Calculated properties

PBE+D3 predicts that beta-FeB has a μ_spin(Fe) of 1.17 μ_B. When FeB (Pnma) is measured, the ordered moment is 1.1 μB (for Fe, 4 K, magnetisation). LAK predicts that half-Heusler FeNbSb has a μ_spin(Nb) of 0.00 μ_B and a μ_spin(Fe) of 0.00 μ_B. optB86b-vdW gives CuSe3Br (space group No. 53) an elastic modulus C33 of 62.8 GPa, an elastic modulus C44 of 15.1 GPa and an elastic modulus C66 of 10.9 GPa. PBEsol gives KSbSe2 (space group No. 2) an atomic volume of 30.1 Å^3/atom. Measurements on KSbSe2 (P-1) find a volume of 30.48 Å³/atom (diffraction). r2SCAN predicts that SrN6 (space group No. 70) has a lattice constant a of 6.108 angstrom, a b of 11.575 angstrom and a c-axis lattice parameter of 11.811 angstrom. Measurements on it find a = 6.12, b = 11.546, c = 11.826 Å (single crystal, single-crystal X-ray diffraction, on the paper's own axes). MS2 gives Heusler Ru2MnSi (space group Fm-3m) an enthalpy of formation of -0.52 eV per atom. vdW-DF3-opt2 predicts that KF (space group No. 225) has a calculated minimum direct band gap of 6.09 eV. In the lab, it shows a band gap of 11.0 eV (NaCl structure, approximate value). r2SCAN+D3 predicts that CaMgSi (space group Pnma) has a vL of 7.16 km/s, a shear wave velocity of 4.50 km/s and a Debye characteristic temperature of 522 K. B3LYP predicts that CuBiOSe (space group No. 129) (using the r²SCAN-relaxed structure) has a calculated minimum direct band gap of 1.58 eV. r2SCANh gives Ga2Y (space group No. 191) an enthalpy of formation of -0.79 eV per atom. As measured, it has a formation enthalpy of -204 kJ/mol (give or take 0.024, by direct synthesis calorimetry). MS2 gives hcp Cd (space group No. 194) a lattice constant a of 2.945 angstrom and a c-axis lattice parameter of 5.567 angstrom. In experiments on it, a = 2.98, c = 5.63 Å (hcp, 298 K). MACE-MPA-0 (a learned potential that was trained on PBE), at its own relaxed structure and not DFT's gives antifluorite Mg2Ge (space group Fm-3m) an enthalpy of formation of -0.27 eV per atom. Experimentally, it has a formation enthalpy of -103 kJ/mol (least negative of the published measurements). r2SCAN+D3 predicts that CsCl-type CsBr (space group Pm-3m) has an εs of 6.7. As measured, it has a static permittivity of 6.38 (4.2 K). BLYP predicts that monoclinic WZnO4 has a NAC-corrected ω_max at Γ of 844 cm^-1. revPBE+D3 predicts that dimorphite (As4S3) has a lattice constant a of 8.663 angstrom, a b of 7.525 angstrom and a c-axis lattice parameter of 9.850 angstrom. In the lab, it shows a = 9.12, b = 7.99, c = 10.1 Å (diffraction, on the paper's own axes). r2SCAN+D4 predicts that AlNdO3 (space group No. 167) has an enthalpy of formation of -3.64 eV per atom. Experimentally, it has a formation enthalpy of -1794.1 kJ/mol (perovskite, 298 K).